DFT results

[DFT (PBEsol)] trigonal Au3InSb (No. 156): average volume per atom = 21.6 Å³ per atom
[DFT (PBEsol)] orthorhombic Co3Fe2GeMn6 (No. 38): average volume per atom = 11.3 Å³ per atom
[PET-OMat-S (machine-learned potential)] rhombohedral CuGaLaNi (No. 160): average volume per atom = 19.1 Å³ per atom
[SevenNet-l3i5 (machine-learned potential)] CaLaIrZn (C2): average volume per atom = 25.1 Å³ per atom
[DFT (PBEsol)] hexagonal In3PtSn2Sr3 (No. 189): average volume per atom = 26.6 Å³ per atom
[N12] monoclinic Ir3Ni2Pt2RuSi8 (No. 8): average volume per atom = 13.0 Å³ per atom
[r²SCAN+rVV10] tetragonal Cd4Po2SSe (No. 82): average volume per atom = 31.8 Å³ per atom
[PET-OMat-S+D3(BJ) (machine-learned potential)] trigonal IrNaS2 (No. 164): average volume per atom = 17.6 Å³ per atom
[PET-MAD-S 1.6 (machine-learned potential)] orthorhombic Mo4Nb5TaW4 (No. 38): average volume per atom = 16.8 Å³ per atom
[r2SCAN meta-GGA] orthorhombic AgAl6In5Ti4 (No. 69): average volume per atom = 17.8 Å³ per atom
[MACE-MPA-0 (machine-learned potential)] tetragonal InMn8 (No. 139): average volume per atom = 12.3 Å³ per atom
[r2SCAN meta-GGA] monoclinic Cu3Ni2Pt (No. 6): average volume per atom = 11.9 Å³ per atom
[r2SCAN meta-GGA] trigonal AsCaMg2P (No. 156): average volume per atom = 22.4 Å³ per atom
[r2SCAN meta-GGA] CaSnS2 (P4/mmm): average volume per atom = 23.9 Å³ per atom
[DFT (PBEsol)] rock-salt HNa: average volume per atom = 13.6 Å³ per atom; vs observed: volume 14.53 Å³/atom (diffraction)
[MACE-MPA-0 (machine-learned potential)] monoclinic InO2Sn (No. 12): average volume per atom = 16.4 Å³ per atom
[r2SCAN meta-GGA] cubic BRh6Ti2 (No. 225): average volume per atom = 13.4 Å³ per atom
[r2SCAN meta-GGA] rhombohedral OY (No. 166): average volume per atom = 18.1 Å³ per atom
[MACE-MPA-0 (machine-learned potential)] orthorhombic In3PbPd2 (No. 42): average volume per atom = 21.8 Å³ per atom
[DFT (PBEsol)] tetragonal BiLi4Sb3Sr4 (No. 107): average volume per atom = 27.3 Å³ per atom
[PET-OMat-S (machine-learned potential)] Mg2HfZrSb4 (P2/m): average volume per atom = 25.8 Å³ per atom
[MACE-MPA-0 (machine-learned potential)] monoclinic O3Pb2 (No. 14): average volume per atom = 16.4 Å³ per atom; vs observed: volume 15.28 Å³/atom (diffraction)
[DFT-LDA] tetragonal BCuS2 (No. 122): average volume per atom = 13.5 Å³ per atom
[r2SCAN meta-GGA] monoclinic S3TeZr5 (No. 8): average volume per atom = 21.6 Å³ per atom
[r2SCAN meta-GGA] tetragonal AgAuBa4N2Rh2 (No. 139): average volume per atom = 25.1 Å³ per atom
[r²SCAN+rVV10] monoclinic GePdS2Se (No. 12): average volume per atom = 22.4 Å³ per atom
[PET-OMat-S (machine-learned potential)] orthorhombic Hf5Ir6Mg (No. 71): average volume per atom = 17.2 Å³ per atom
[MACE-MPA-0 (machine-learned potential)] KYTe2 (R-3m): average volume per atom = 36.3 Å³ per atom
[vdW-DF-C09] tetragonal CrCu2S4 (No. 111): average volume per atom = 18.9 Å³ per atom
[PET-OMAD-S (machine-learned potential)] monoclinic Al2As3In4P2Sb (No. 6): average volume per atom = 26.3 Å³ per atom
[DFT (PBEsol)] tetragonal AgAs8Ba4Cu4Li3 (No. 121): average volume per atom = 20.3 Å³ per atom
[HSE06 hybrid DFT] tetragonal Cd8Mg (No. 139): average volume per atom = 22.1 Å³ per atom